When Cd4SeS3 (space group P-43m) is calculated with DFT-PBEsol, the volume is 26 Å³ per atom.

We ran PET-OMat-S (machine-learned potential) on Nb2ZrC (space group P63/mmc) and found that its volume is 17 Å³ per atom.

We ran PET-MAD-S 1.6 (machine-learned potential) on rutile GeO2 (space group P42/mnm) (at 3 GPa) and found that its volume is 9 Å³ per atom. Experiment gives GeO2 (P42/mnm) at ambient pressure a volume of 9.26 Å³/atom (diffraction).

We ran DFT-PBE on NbWCN (space group P3m1) and found that its volume is 11 Å³ per atom.